{"compound": "MnP-type nickel germanide", "system": "-1.5% uniaxial strain along [010]", "method": "DFT (PBEsol)", "volume [Å³/atom]": 13.1, "experimental value": "unstrained NiGe (Pnma): volume = 13.40 Å³/atom (diffraction)"}
{"compound": "tetragonal SrMgAgSn₂", "space_group": "I-4m2", "system": "-3% uniaxial strain along [001]", "method": "r2SCAN meta-GGA", "lattice constant a [Å]": 4.687, "lattice constant c [Å]": 11.94, "density [g/cm³]": 5.789, "mean distance to the nearest neighbour [Å]": 2.967, "shortest distance from Sr to its first shell of neighbours [Å]": 3.595, "longest distance from Sr to its first shell of neighbours [Å]": 3.795}
{"compound": "orthorhombic CrWN₂", "space_group": "Pmm2", "method": "DFT (PBEsol)", "formation energy [eV/atom]": -0.52}
{"compound": "cubic ZrNbAl₄", "space_group": "F-43m", "system": "+1% biaxial strain in the (001) plane, other dimensions held", "method": "PET-OMat-S (machine-learned potential)", "energy relative to the unstrained cell [meV/atom]": 3.038, "mean in-plane stress, positive in tension [GPa]": 2.852}
{"compound": "HfWVN3", "space_group": "Imm2", "method": "HSE06 hybrid DFT", "remark": "doubtful: a missing or small moment may come from starting with too little spin, or none", "density of states within about 0.2 eV of the Fermi level [states/eV per atom]": 0.334}
{"compound": "MgAl2O4 spinel", "space_group": "Fd-3m", "system": "-1.6% biaxial strain in the (111) plane", "method": "PET-MAD-S 1.6+D3(BJ) (machine-learned potential)", "mean lattice thermal conductivity at 300 K [W/(m K)]": 41.90, "lattice thermal conductivity across the c axis at 300 K [W/(m K)]": 41.34, "lattice thermal conductivity along the c axis at 300 K [W/(m K)]": 43.03, "mean lattice thermal conductivity at 300 K with a single isotope of each element [W/(m K)]": 42.57, "experimental value": "unstrained MgAl2O4 (Fd-3m): thermal conductivity = 15 W/(m K) (ceramic); unstrained MgAl2O4 (spinel, Fd-3m): thermal conductivity = 14.6 W/(m K) (298 K), thermal conductivity = 15.1 W/(m K) (ceramic)"}
{"compound": "SrAu6F8", "space_group": "R-3", "method": "DFT (PBEsol)", "remark": "without LO-TO splitting", "highest zone-center phonon [cm-1]": 359}
{"compound": "monoclinic ordered Sn₀.₅Ge₀.₅Se₂", "space_group": "C2/m", "system": "-0.75% biaxial strain in the (100) plane", "method": "rVV10", "remark": "without LO-TO splitting", "highest zone-center phonon [cm-1]": 235}
{"compound": "Ta3Ir2NiZnAl2", "space_group": "Amm2", "method": "HSE06 hybrid DFT", "formation energy [eV/atom]": -0.62}
{"compound": "Hf2GaP", "space_group": "P63/mmc", "method": "LAK", "volume [Å³/atom]": 19.5}
{"compound": "YAgSn2S4", "space_group": "P2/m", "system": "+1% uniaxial strain along [001]", "method": "r2SCAN meta-GGA", "remark": "doubtful", "mean electronic relative permittivity": 10.98, "long-wavelength refractive index (mean over directions)": 3.314}
{"compound": "cubic Sn₆SiO₈", "space_group": "F-43m", "system": "+3.38% shear strain between [110] and [001]", "method": "HSE06 hybrid DFT", "theoretical smallest direct gap [eV]": 2.702}
{"compound": "monoclinic HfNb₂MoC₄", "space_group": "P2/m", "method": "PET-OMat-S (machine-learned potential)", "bulk modulus [GPa]": 280}
{"compound": "post-perovskite magnesium metagermanate", "space_group": "Cmcm", "system": "+2% biaxial strain in the (010) plane, other dimensions held", "method": "PET-MAD-S 1.6+D3(BJ) (machine-learned potential)", "energy relative to the unstrained cell [meV/atom]": 10.94, "mean in-plane stress, positive in tension [GPa]": 9.298}
{"compound": "Sr2AlO3H", "space_group": "I4mm", "system": "+1.5% biaxial strain in the (110) plane", "method": "HSE06 hybrid DFT", "theoretical band gap [eV]": 5.21}
{"compound": "orthorhombic InBSb₂", "space_group": "Pmm2", "method": "HSE06 hybrid DFT", "remark": "doubtful", "mean Fermi velocity [10⁵ m/s]": 11.30}
{"compound": "rhombohedral Mg₂Sn₃S₅", "space_group": "R-3m", "method": "PET-OMat-S (machine-learned potential)", "volume [Å³/atom]": 22.1}
{"compound": "monoclinic PdTe₅", "space_group": "P2/m", "method": "DFT (PBEsol)", "remark": "without LO-TO splitting", "highest zone-center phonon [cm-1]": 178}
{"compound": "CoMoN2", "space_group": "P63/mmc", "method": "optPBE-vdW", "remark": "without LO-TO splitting", "highest zone-center phonon [cm-1]": 633}
{"compound": "zinc-blende gallium arsenide", "system": "+1% biaxial strain in the (110) plane", "method": "r2SCAN meta-GGA", "density [g/cm³]": 5.199, "mean distance to the nearest neighbour [Å]": 2.460, "shortest distance from Ga to its first shell of neighbours [Å]": 2.460, "longest distance from Ga to its first shell of neighbours [Å]": 2.473, "strain normal to the (110) plane [%]": -0.486, "experimental value": "unstrained GaAs (cubic, F-43m): density = 5.31 g/cm³ (298 K)"}
{"compound": "tetragonal SrNbNO₂", "space_group": "I4cm", "system": "+0.5% uniaxial strain along [110]", "method": "SevenNet-l3i5+D3(BJ) (machine-learned potential)", "remark": "without LO-TO splitting", "highest zone-center phonon [cm-1]": 891}
{"compound": "monoclinic Ca₂ZnO₃", "space_group": "C2/m", "method": "DFT (PBEsol)", "remark": "without LO-TO splitting", "highest zone-center phonon [cm-1]": 505}
{"compound": "NbV5Sn2", "space_group": "P-4m2", "method": "r2SCAN meta-GGA", "density [g/cm³]": 7.747, "mean distance to the nearest neighbour [Å]": 2.513, "lattice constant a [Å]": 5.042, "lattice constant c [Å]": 4.933, "mean distance from the Nb site to its 2 nearest neighbours [Å]": 2.467}
{"compound": "MgRh2PdB", "space_group": "P4/mmm", "method": "AM05", "formation energy [eV/atom]": -0.40}
{"compound": "cubic InZrCu₄", "space_group": "F-43m", "method": "MS-PBEl", "formation energy [eV/atom]": -0.18}
{"compound": "NSe", "space_group": "C2/c", "system": "at 1 GPa", "method": "HSE06+D3(BJ)", "lowest optical phonon at the zone centre (negative if imaginary) [cm⁻¹]": 45.36}
{"compound": "rhombohedral InAlO₃", "space_group": "R-3", "method": "HSE06 hybrid DFT", "theoretical band gap [eV]": 4.30}
{"compound": "monoclinic InGa₂Al₃As₄Sb₂", "space_group": "Cm", "system": "+1.5% uniaxial strain along [100]", "method": "DFT (PBEsol)", "remark": "doubtful: the gap is so narrow that the bands may be crossed or inverted", "theoretical smallest direct gap [eV]": 0.072}
{"compound": "B20 NiSi", "space_group": "P213", "system": "-2% biaxial strain in the (001) plane", "method": "LDA (VWN)", "density of states within about 0.2 eV of the Fermi level [states/eV per atom]": 0.314}
{"compound": "Ti3Ge", "space_group": "Pm-3m", "method": "r2SCAN meta-GGA", "lattice constant a [Å]": 3.997, "density [g/cm³]": 5.623, "mean distance to the nearest neighbour [Å]": 2.826}
{"compound": "orthorhombic MoIr", "space_group": "Cmmm", "method": "r2SCAN meta-GGA", "formation energy [eV/atom]": -0.21}
{"compound": "orthorhombic RbLi₂Bi", "space_group": "Pmmn", "method": "WC", "highest zone-centre vibration of the computed cell [cm⁻¹]": 384.4}